LiSrLaHf3O9 (P3m1) by DFT-HSE06 -> calculated smallest direct gap 5.363 eV
Ba2YNbO6 (Fm-3m) by PBE0@PBE -> calculated band gap 5.52 eV; vs observed: band gap 3.8 eV (powder, diffuse reflectance)
orthorhombic hafnium(IV) silicate (HfSiO4) (No. 65) by optB88-vdW (remark: without LO-TO splitting) -> highest zone-center phonon 839 cm⁻¹; vs observed: HfSiO4 (I41/amd): highest zone-centre phonon 1022 cm⁻¹ (powder, Raman spectroscopy)
trigonal Ge2Au2Te5 (No. 164), constrained to the Ge2Ga2Te5 lattice by DFT-HSE06 -> calculated band gap 0.00 eV